{"formula": "Sr", "sg": "Fm-3m", "expt.": "volume 56.32 Å³/atom (diffraction)", "xc": "r2SCAN+D4", "cell volume per atom [Å3/atom]": 56.7}
{"formula": "thiospinel CuV2S4", "xc": "vdW-DF2", "cell volume per atom [Å3/atom]": 18.8}
{"formula": "chalcopyrite cadmium silicon diarsenide", "sg": "#122", "xc": "r2SCAN0", "cell volume per atom [Å3/atom]": 23.6}
{"formula": "intermetallic AuIn2", "sg": "#225", "expt.": "volume 22.91 Å³/atom (diffraction)", "xc": "PBE", "cell volume per atom [Å3/atom]": 24.9}
{"formula": "BaCuTeF", "sg": "#129", "xc": "revPBE+D3", "cell volume per atom [Å3/atom]": 22.3}
{"formula": "Ga2SnGeS6", "sg": "#43", "expt.": "volume 23.79 Å³/atom (298 K, diffraction)", "xc": "r2SCAN+rVV10", "cell volume per atom [Å3/atom]": 23.6}
{"formula": "olivine-type Mg2GeSe4", "xc": "HSEsol", "cell volume per atom [Å3/atom]": 23.4}
{"formula": "CeB6 (cerium hexaboride)", "sg": "#221", "expt.": "volume 10.12 Å³/atom (165 K, diffraction)", "xc": "r²SCAN", "cell volume per atom [Å3/atom]": 10.0}
{"formula": "K2Mo3O10 (dipotassium trimolybdate)", "sg": "#15", "expt.": "volume 16.02 Å³/atom (diffraction)", "xc": "PBE", "cell volume per atom [Å3/atom]": 17.7}
{"formula": "A15 Mo3Al", "sg": "Pm-3n", "xc": "PET-MAD (a learned potential that was trained on r2SCAN), at its own relaxed structure and not DFT's", "cell volume per atom [Å3/atom]": 15.2}
{"formula": "γ-titanium monoaluminide", "xc": "BEEF-vdW", "cell volume per atom [Å3/atom]": 16.2}
{"formula": "NbI5 (niobium(V) iodide)", "sg": "#2", "expt.": "volume 37.95 Å³/atom (diffraction)", "xc": "HSE06", "cell volume per atom [Å3/atom]": 46.7}
{"formula": "potassium mercury tin sulfide K2Hg3Sn2S8", "sg": "#41", "expt.": "volume 27.20 Å³/atom (293 K, diffraction)", "xc": "PBEsol", "cell volume per atom [Å3/atom]": 27.4}
{"formula": "1T-titanium(IV) selenide", "expt.": "volume 21.80 Å³/atom (diffraction)", "xc": "MS2", "cell volume per atom [Å3/atom]": 23.1}
{"formula": "intermetallic Sc2Al", "sg": "#194", "xc": "r2SCAN+rVV10", "cell volume per atom [Å3/atom]": 21.1}
{"formula": "LuAu2", "sg": "I4/mmm", "xc": "r2SCANh", "cell volume per atom [Å3/atom]": 19.8}